{"formula": "intermetallic SrCu4Sn", "sg": "F-43m, No. 216", "xc": "PET-OMAD-S (machine-learned potential)", "bulk modulus [GPa]": 87}
{"formula": "intermetallic CoAg6", "sg": "R-3m, No. 166", "xc": "EAM (force field)", "volume [Å³/atom]": 16}
{"formula": "Ti4CN3", "sg": "Cmmm, No. 65", "xc": "DFT-HSE06", "density of states within about 0.2 eV of the Fermi level [states/eV per atom]": 0.246}
{"formula": "intermetallic Ni2Al", "sg": "Pnma, No. 62", "xc": "DFT-PBEsol", "density of states within about 0.4 eV of the Fermi level [states/eV per atom]": 0.615}
{"formula": "C2H8IN", "sg": "C2/m, No. 12", "xc": "rVV10", "mean electron mass [m_e]": 0.80}
{"formula": "TaCo3", "sg": "P63/mmc", "xc": "DFT-r2SCAN", "energy of formation [eV/atom]": -0.1}
{"formula": "intermetallic VMo3", "sg": "Fm-3m, No. 225", "case": "at a pressure of 5 GPa", "xc": "vdW-DF2", "density of states within about 0.2 eV of the Fermi level [states/eV per atom]": 0.595, "mean Fermi velocity [10⁵ m/s]": 6.069, "shear modulus (Hill average) [GPa]": 96.84, "Young's modulus (Hill average) [GPa]": 255.4, "elastic constant C11 [GPa]": 406.5, "elastic constant C12 [GPa]": 148.6}
{"formula": "intermetallic IrCo5Al6", "sg": "Cmmm, No. 65", "xc": "DFT-PBEsol", "volume [Å³/atom]": 12}
{"formula": "AuBe5-type UNi5", "case": "(001) plane strained biaxially by +3%", "xc": "DFT-PBEsol", "lowest optical phonon at the zone centre (negative if imaginary) [cm⁻¹]": 79.68}
{"formula": "Mg2Mo3O8", "sg": "C2/m", "xc": "DFT-HSE06", "volume [Å³/atom]": 11, "measured": "Mg2Mo3O8 (P63mc): volume 10.93 Å³/atom (293 K, diffraction)"}
{"formula": "C20H12N4S4", "sg": "C2/c", "case": "at 2 GPa", "xc": "GW (G₀W₀@r²SCAN)", "calculated smallest direct gap [eV]": 2.512}
{"formula": "Ag3Cu3P2S8", "sg": "P1, No. 1", "xc": "PET-OMat-S (machine-learned potential)", "energy of formation [eV/atom]": -0.2}
{"formula": "intermetallic Mn2FeGa", "sg": "F-43m, No. 216", "xc": "mBEEF", "density of states within about 0.2 eV of the Fermi level [states/eV per atom]": 0.669, "mean Fermi velocity [10⁵ m/s]": 2.335, "spin polarisation near the Fermi level [%]": 29.44, "largest spin moment on one atom [μB]": 3.400}
{"formula": "PbHgZnTe3", "sg": "I4mm", "xc": "SCAN", "remark": "doubtful: it includes the strain energy of another functional's geometry", "energy of formation [eV/atom]": -0.1}
{"formula": "intermetallic TiMn2Fe5", "sg": "I4/mmm, No. 139", "case": "+3% equibiaxial strain in (001), other strain components zero", "xc": "DFT-r2SCAN", "remark": "doubtful", "calculated band gap [eV]": 0.0}
{"formula": "intermetallic TaVNi6", "sg": "Pmm2, No. 25", "case": "(010) plane strained biaxially by +3.6%", "xc": "BLYP", "density of states within about 0.2 eV of the Fermi level [states/eV per atom]": 0.751}
{"formula": "ordered Ta0.5Nb0.5RuNi2", "sg": "Pmm2, No. 25", "xc": "DFT-PBEsol", "density of states within about 0.2 eV of the Fermi level [states/eV per atom]": 0.684}
{"formula": "ordered Pb2CdTe0.5S0.5Se2", "sg": "C2, No. 5", "case": "(100) plane strained biaxially by -0.8%", "xc": "DFT-HSE06", "longest distance from Se to its first shell of neighbours [Å]": 3.177}
{"formula": "CoCu", "sg": "P4/nmm", "case": "at 10 GPa", "xc": "SCAN+rVV10", "net moment [μB/atom]": 0.9}
{"formula": "CaNi3SiGe3O12", "sg": "R-3", "xc": "rSCAN", "remark": "doubtful: it includes the strain energy of another functional's geometry", "energy of formation [eV/atom]": -1.9}
{"formula": "Sc8AsP5S2", "sg": "Immm", "xc": "MS1", "calculated band gap [eV]": 0.0}
{"formula": "vanadium indium oxide (VIn3O6)", "sg": "R3, No. 146", "case": "antiferromagnetic order between adjacent (0001) planes", "xc": "DFT-PBEsol", "net moment [μB/atom]": 0.0}
{"formula": "LaNiRhSn2", "sg": "P4/nmm", "xc": "r²SCAN+rVV10", "density of states within about 0.2 eV of the Fermi level [states/eV per atom]": 0.482}
{"formula": "Mn4PAs3", "sg": "Pm", "case": "+3.6% uniaxial strain along [001], other dimensions held", "xc": "DFT-PBEsol", "net moment [μB/atom]": 0.8}
{"formula": "magnesium copper tungsten nitride (MgCu2WN4)", "sg": "I-42m, No. 121", "case": "+3% [100] uniaxial strain", "xc": "DFT-HSE06", "density of states within about 0.2 eV of the Fermi level [states/eV per atom]": 0.427}
{"formula": "cadmium scandium oxide (CdSc2O4)", "sg": "P-42m, No. 111", "xc": "optB88-vdW", "mean electron mass [m_e]": 0.48}
{"formula": "Cs2SnCl2At2", "sg": "I4/mmm, No. 139", "xc": "DFT-PBEsol", "energy of formation [eV/atom]": -1.4}
{"formula": "intermetallic Zr4PtIn2Ga", "sg": "P4mm, No. 99", "xc": "DFT-r2SCAN", "volume [Å³/atom]": 20}
{"formula": "MgCoSn2O6", "sg": "R3", "xc": "DFT-HSE06", "remark": "doubtful", "hole mass (harmonic mean over directions) [m_e]": 5.724}
{"formula": "MgBi", "sg": "P63/mmc", "xc": "vdW-DF-C09", "remark": "doubtful", "density of states within about 0.2 eV of the Fermi level [states/eV per atom]": 0.590}
{"formula": "LaYRu2CSi2", "sg": "Cm", "xc": "PET-OMat-S (machine-learned potential)", "energy of formation [eV/atom]": -0.7}
{"formula": "intermetallic Nb15Mo", "sg": "Cmmm, No. 65", "xc": "DFT-PBEsol", "density of states within about 0.4 eV of the Fermi level [states/eV per atom]": 1.303}